| Compound | Space group | Case | Theory | Calculated band gap [eV] | lab value |
|---|---|---|---|---|---|
| ZnAl4As4Se | R3m | - | vdW-DF3-opt2 | 1.44 | - |
| Na10CuAgAs4 | No. 10 | - | r²SCAN | 0.86 | - |
| CsAuH3 | I4/mmm | (100) surface, 6.2 Å film | HSE | 4.45 | - |
| LaPd7As2 | No. 139 | - | r²SCAN | 0.00 | - |
| WSSe | No. 6 | two-dimensional structure, 2-layer slab | r2SCAN+D3(BJ) | 1.42 | WSSe (P3m1): optical gap 1.9 eV (film, 1 layer, 0 K, photoluminescence) |
| MgIr2Zn6 | - | slab cut parallel to the (11-20) plane, ~7 Å slab cut parallel to the {10-10} planes of the hexagonal parent structure | HSE | 0.00 | - |
| Ga5P2As2Sb (1 0 0) | No. 5 | slab thickness = 8.9 Å | GGA-PBEsol | 0.74 | - |
| Sc6Si2C (1 1 1) | No. 225 | slab thickness = 20.0 Å | HSE | 0.00 | - |
| AgNiO2 | - | (100) film, about 10 Å thick (on the ordered crystal's own axes), with Se for the outermost O | HISS | 0.00 | - |
| Pb2HgF6 (1 1 0) | No. 71 | slab thickness = 10.0 Å | HISS+SOC | 5.03 | - |
| Na2NiSe2 | No. 36 | - | LC-ωPBE | 6.72 | - |
| Ni4Au2Si7 | No. 12 | - | LDA | 0.00 | - |
| Ag3Cu | - | (0001) film, about 9 Å thick | r²SCAN | 0.00 | - |
| YScO2 | R-3m | - | HSE | 0.00 | - |
| LiHTe | Pmc21 | (110) surface, 7.4 Å film | r2SCAN+D4 | 3.11 | - |
| KCuS (0 0 1) | No. 62 | slab thickness = 6.2 Å | HSE | 2.91 | - |
| Ba2BiSb3 | No. 12 | - | r²SCAN | 0.00 | - |
| V5GaAl2 (1 0 0) | No. 139 | slab thickness = 9.1 Å | HISS | 0.00 | - |
| FeCoPt2O6 | Cmmm | - | r²SCAN | 0.00 | - |
| Ag2CdGeSTe3 | Cm | - | HSE | 0.70 | - |
| AuSnAs (11-20) | No. 156 | slab thickness = 9.8 Å | GGA-PBEsol | 0.00 | - |
| Ca2AuGe2 (0 1 0) | No. 12 | slab thickness = 8.9 Å | r²SCAN | 0.00 | - |
| Pt2Pd2Ni5 (1 0 0) | No. 12 | slab thickness = 10.4 Å | HSE | 0.00 | - |
| Mg2HgZnS4 (11-20) | No. 156 | slab thickness = 6.0 Å | HSE | 3.18 | - |